Calculations on VP2 in I4/mcm with DFT (r2SCAN) yield a paramagnetic Curie–Weiss temperature of -91 K.
Calculations on AuPd12Fe6 in R-3 with DFT (r2SCAN) yield an electric field gradient (EFG) Vzz at gold nuclei of 2.91 ×10²¹ V/m², an EFG asymmetry parameter η at the Au site of 0.00, an Au NQCC (absolute value) of 38.5 MHz and a highest-frequency Au NQR line of 19.3 MHz.
Calculations on Au2MnF8 in P-1 with r2SCAN+U+rVV10 shifted to the HSE06 gap yield a coefficient of direct absorption for 589 nm light of 14 per μm.
With HSE06 with a spin-orbit shift, we obtain for BiTeBr on WSeS a computed Eg(bottom layer) of 1.904 eV and a computed Eg(top layer) of 1.226 eV.
With DFT (r2SCAN), we obtain for NiCe3Ge2 in Pnma an average partial charge on cerium by Bader partitioning of 1.26 e, an average partial charge on nickel by Bader partitioning of -0.75 e and an average partial charge on germanium by Bader partitioning of -1.52 e.
Calculations on La on Ba's site in Ba2ZnGe2O7 in P-421m (in the growth that favours it most) with r2SCAN with HSE06 band edges yield a defect formation enthalpy with the Fermi energy at midgap of -0.56 eV.
Calculations on NbMnB2 in Pnma with r2SCAN with spin–orbit coupling yield an orbital moment μL of Mn for spins parallel to the a axis of 0.012 Bohr magnetons, a Nb orbital magnetic moment (spin quantization axis along c) of -0.012 Bohr magnetons and a Mn orbital magnetic moment (spin quantization axis along c) of 0.017 Bohr magnetons.
Calculations on Ba8Ni2Au in C2/m with DFT (r2SCAN) yield an Au NQCC (absolute value) of 114 MHz and a highest-frequency Au NQR line of 61.3 MHz.
Calculations on CaYMo2O8 in I-4 (at 600 K) with r2SCAN+U yield an upper cut-off frequency enclosing 50% of the integrated spectral thermal conductivity κ(ω) of 58 1/cm and an upper cut-off frequency enclosing 90% of the integrated spectral thermal conductivity κ(ω) of 248 1/cm.
Calculations on Sb on Ge's site in BaGeOF4 in Pbcm (in the growth that favours it most) with r2SCAN with HSE06 band edges yield a defect formation enthalpy with the Fermi energy at midgap of 0.47 eV.
Calculations on Ba2CaAuO6 in Fm-3m with hybrid DFT (HSE06) yield a largest unsigned sphere-projected magnetic moment among oxygen sites of 0.54 Bohr magnetons and a largest unsigned sphere-projected magnetic moment among gold sites of 0.12 Bohr magnetons.
With r2SCAN+rVV10, we obtain for Pt (111) bonded to NiGe (111) (MnP structure) (remark: this method failed its lab check) a wetting angle of 53 degrees.
With DFT (r2SCAN), we obtain for the Mössbauer signal from 197Au nuclei in AuBaGe2 in Cmcm a nuclear quadrupole splitting of Au of 0.88 mm/s, an electric field gradient (EFG) Vzz at gold nuclei of 8.32 ×10²¹ V/m² and an EFG asymmetry parameter η at the Au site of 0.07.
Calculations on a TaN/GaN (0001) stack with DFT (r2SCAN) yield an interfacial energy γ of -0.19 J/m2.
With r2SCAN with HSE06 band edges, we obtain for Pb on Bi's site in LuBiO3 in C2/c a number of singly occupied orbitals in the +1 charge state of 0.00, a number of singly occupied orbitals in the 0 charge state of 1 and a number of singly occupied orbitals in the -1 charge state of 0.00.
Calculations on a Ru/Ga2AsSb (110) stack with r2SCAN with HSE06 band edges (remark: this method failed a lab check: a barrier's change between two contacts on one III–V crystal; this method failed a lab check: a barrier's change between two nitrides or other such compounds on Si or Ge) yield an Ec − EF at the interface of -0.04 eV.
With DFT (r2SCAN), we obtain for Au2SrGe2 in I4/mmm an Au NQCC (absolute value) of 44.3 MHz and a highest-frequency Au NQR line of 22.1 MHz.
With r2SCAN+rVV10, we obtain for TaP (001) (I4_1md) deposited on SrSiO3 (11-1) (C2/c) a minimum interfacial distance of 1.73 angstrom and an interface dipole Δ of 0.72 eV.
With r2SCAN with spin–orbit coupling, we obtain for Pd6Fe2B in Fm-3m a magnetocrystalline anisotropy energy per unit volume of 0.81 MJ/m³ and a magnetic anisotropy ΔE of 0.32 meV per magnetic atom.
Calculations on GaMnFe2 in Immm with r2SCAN with spin–orbit coupling yield a Fe orbital magnetic moment (spin quantization axis along c) of 0.049 Bohr magnetons, a Mn orbital magnetic moment (spin quantization axis along c) of 0.009 Bohr magnetons, a μ_orb of Fe (spins ∥ b) of 0.050 Bohr magnetons and a μ_orb of Mn (spins ∥ b) of 0.016 Bohr magnetons.
With HSE06 with spin–orbit coupling, we obtain for valence-band holes in Mg3PtO8B2 in C2/m a S (600 K, doping 1e+18 cm⁻³) of 784 μV K⁻¹, a S (600 K, doping 1e+19 cm⁻³) of 586 μV K⁻¹, a S (600 K, doping 1e+20 cm⁻³) of 389 μV K⁻¹ and a S (600 K, doping 1e+21 cm⁻³) of 199 μV K⁻¹.
Calculations on the Mössbauer signal from 193Ir nuclei in IrTiBa4O8 in Cmmm with DFT (r2SCAN) yield a nuclear quadrupole splitting of Ir of -5.00 mm/s, an electric field gradient (EFG) Vzz at iridium nuclei of -29.2 ×10²¹ V/m² and an EFG asymmetry parameter η at the Ir site of 0.84.
Calculations on Ba_i in Ba3NF3 in P2_1/m (reservoirs: phases into which the host would decompose) with r2SCAN with HSE06 band edges yield a defect formation energy at the valence band maximum (q = +2) of -0.98 eV.
With r2SCAN+rVV10 with HSE06 band edges, we obtain for the BiBrTe/GaSe vdW heterojunction (remark: this method failed a lab check: barrier for holes) a VBO (bottom layer relative to the top layer) of -0.507 eV.
Calculations on MgAg3Au4 in I4/mmm with DFT (r2SCAN) yield an Au NQCC (absolute value) of 82.5 MHz and a highest-frequency Au NQR line of 46.8 MHz.
With r2SCAN+rVV10, we obtain for Au3RbSe2 in P-3m1 an Au NQCC (absolute value) of 499 MHz and a highest-frequency Au NQR line of 250 MHz.
With r2SCAN+U+rVV10, we obtain for MnOHCl in Pnma a √⟨u_a²⟩ of H at 298 K of 0.220 angstrom, an rms vibrational amplitude of H in the b direction at 298 K of 0.228 angstrom, an rms vibrational amplitude of hydrogen in the c direction at 298 K of 0.138 angstrom, a √⟨u_a²⟩ of Cl at 298 K of 0.121 angstrom, an rms vibrational amplitude of Cl in the b direction at 298 K of 0.121 angstrom and an rms vibrational amplitude of chlorine in the c direction at 298 K of 0.125 angstrom.
Calculations on AuPtSbO6 in C2/c with DFT (r2SCAN) yield a dE_g/dP of 9.7 meV/GPa, a computed V(dE_g/dV) of -0.91 eV, a computed aV (lowest direct gap) of -0.92 eV and a B of 94.6 GPa.
Calculations on Pt3Mg2Sr in P6/mmm with DFT (r2SCAN) yield an electric field gradient (EFG) Vzz at platinum nuclei of -26.8 ×10²¹ V/m² and an EFG asymmetry parameter η at the Pt site of 0.77.
Calculations on rock-salt SmS in Fm-3m (4f states included as valence states) with r2SCAN+U yield a cell volume per atom of 27.0 Å³/atom. When it is measured, the volume is 23.15 Å³/atom (diffraction).
Calculations on In2Pt2La7 in Imm2 with DFT (r2SCAN) yield an electric field gradient (EFG) Vzz at platinum nuclei of 29.2 ×10²¹ V/m² and an EFG asymmetry parameter η at the Pt site of 0.65.
Calculations on CeSb in P4/mmm with r2SCAN+rVV10 yield a density of states at the Fermi energy of 0.70 per eV per atom and a Sommerfeld constant without mass enhancement of 3.30 mJ/(mol K²). Measurements on CeSb (Fm-3m) find a Sommerfeld coefficient of 13 mJ/(mol K²) (in 10 T magnetic field, from 2-5 K data, specific heat).